Computed values

formula  space group  theory  formation enthalpy [eV atom⁻¹]  experimental value
RaZrSe3  P63cm  r2SCAN+rVV10  -1.90  -
Pt2SeS  P-4m2  r²SCAN  -0.45  -
tetragonal PaSiTe  I4/mmm  r2SCAN+rVV10  -0.79  -
LiPtAsO5  C2/c  r²SCAN  -1.26  -
orthorhombic Na2PdS2  Cmc21  r²SCAN  -1.01  -
orthorhombic AlVO4  Cmcm  r²SCAN  -2.84  -
α-Mg3Bi2  P-3m1  r2SCAN+rVV10  -0.31  formation enthalpy -36.5 kcal/mol
rhombohedral CsKSn2S3  R32  r2SCAN+rVV10  -0.87  -
orthorhombic MnFe2O5  Cmcm  r2SCAN+U  -1.70  -
HfTiO4  I41/a  r²SCAN  -3.54  HfTiO4 (orthorhombic alpha-PbO2 type, disordered, Pbcn): formation enthalpy -2034 kJ/mol (powder, 298 K, oxide-melt solution calorimetry with tabulated oxide enthalpies)
cubic Ta6PtAl  Pm-3  r²SCAN  -0.33  -
tetragonal TlGa5Te8  I-4m2  r2SCAN+rVV10  -0.35  -
monoclinic Sc14TiS18  C2/m  r²SCAN  -2.17  -
monoclinic TlHg2Cl5  P21/m  r2SCAN+rVV10  -0.94  -
trigonal CoRu3B6  P3m1  GGA-PBEsol  -0.33  -
orthorhombic NaGaSb4  F222  r2SCAN+rVV10  -0.15  -
orthorhombic Li2In3Sn3  Imm2  r²SCAN  -0.21  -
hexagonal La2NbIr3Be12  P6/mmm  r²SCAN  -0.41  -
orthorhombic Mn5Ni  Amm2  r²SCAN  -0.07  -
triclinic TiTa4Fe6Sb5  P1  r²SCAN  -0.13  -
tetragonal Ba4Bi3HgO12  I41/a  r2SCAN+rVV10  -1.95  -
TiPdPb  F-43m  r²SCAN  -0.38  -
tetragonal CsLiCu2Se3  P42/mmc  r²SCAN  -0.74  -
hexagonal Ta2AsTe  P-6m2  r2SCAN+rVV10  -0.26  -
orthorhombic RbK2AgAl4O8  P212121  r2SCAN+rVV10  -2.65  -
rhombohedral LuCuZn2Te4  R3m  r2SCAN+rVV10  -0.67  -
orthorhombic CsSn2I5  Cmmm  r2SCAN+rVV10  -0.82  -
triclinic SrLaZnTl  P-1  r²SCAN  -0.40  -
orthorhombic W4Al3B4  Immm  r2SCAN+rVV10  -0.32  -
hexagonal CaCu5  P6/mmm  GGA-PBEsol  -0.10  -
CsBaTaWO6  F-43m  r²SCAN  -2.61  -
orthorhombic RaAu  Pnma  r²SCAN  -0.71  -